First-principles data

1. In₄PAs₂Sb (space group Cm): GGA-PBEsol cell volume per atom 29.0 Å3/atom
2. Co4NiSi10 (space group C2/m), -1.6% uniaxial strain along [001]: GFN1-xTB (tight binding) cell volume per atom 13.8 Å3/atom
3. Ni3Ag (space group Fm-3m): GGA-PBEsol (remark: doubtful: it includes the strain energy of another functional's geometry) E_f 0.32 eV/atom
4. zinc-blende ZnS, -0.5% biaxial strain in the (001) plane: GGA-PBEsol (remark: without LO-TO splitting) highest-frequency Γ mode without LO–TO splitting 285 1/cm; vs observed: unstrained ZnS (F-43m): highest zone-centre phonon = 277 cm⁻¹ (Raman scattering at room temperature)
5. wurtzite ZnSe (space group P6₃mc), +1% uniaxial strain along [0001]: PET-OMAD-S (machine-learned potential) strain energy 0.736 meV per atom, σ (uniaxial, tension positive) 1.038 GPa
6. Ga3AlN4 (space group P-43m): vdW-DF lowest Γ-point phonon frequency excluding acoustic modes (imaginary reported as negative) 181.6 1/cm
7. Ni₂Ge (space group P6₃/mmc), at 9 GPa: GGA-PBEsol a-axis lattice constant 3.927 Å, lattice parameter c 4.930 Å, density 9.586 g/cc, average nearest-neighbor distance ⟨d_NN⟩ 2.333 Å, min. Ge–1NN distance 2.267 Å, distance from germanium to the furthest atom in its first coordination sphere 2.581 Å; vs observed: Ni2Ge (NiAs type, P63/mmc) at ambient pressure: a = 3.95, c = 5.04 Å
8. luzonite-type Ga₃InN₄: revPBE Voigt-Reuss-Hill Poisson ratio ν_VRH 0.268, hardness (Vickers, empirical estimate) 12.00 GPa, polycrystalline longitudinal sound velocity 6.477 km s⁻¹, shear sound speed (polycrystalline) 3.645 km s⁻¹, Debye temperature (elastic) 511.1 K
9. RuCu₂Al₃ (space group Fmm2): revTPSS (remark: doubtful: it includes the strain energy of another functional's geometry) E_f -0.17 eV/atom
10. Ga₂AlInAsBi₃ (space group Cm): GGA-PBEsol E_f 0.01 eV/atom
11. AlBN₂ (space group P3m1), -3.6% biaxial strain in the (0001) plane, other dimensions held: GW (G₀W₀@PBE) calculated band gap 5.14 eV
12. bcc Fe (space group Im3̄m): GGA-PBE bulk elastic modulus 196 GPa; vs observed: bulk modulus = 160 GPa (approximate value)
13. KLaTi₂O₆ (space group P4/mmm), +2.4% shear strain between [100] and [001]: TPSS (remark: doubtful) hole effective mass m_h* harmonically averaged over directions 1.359 m₀
14. SnSi4C3Ge2 (space group P3m1): GFN1-xTB (tight binding) density of states within about 0.2 eV of the Fermi energy 0.085 states/eV per atom
15. Ag6MgO4 (space group P63mc): MACE-MPA-0 (machine-learned potential) E_f -0.46 eV/atom
16. HfSnS₂Se₂ (space group P3m1), at 1 GPa: MACE-MPA-0+D3(BJ) (machine-learned potential) lowest Γ-point phonon frequency excluding acoustic modes (imaginary reported as negative) 20.82 1/cm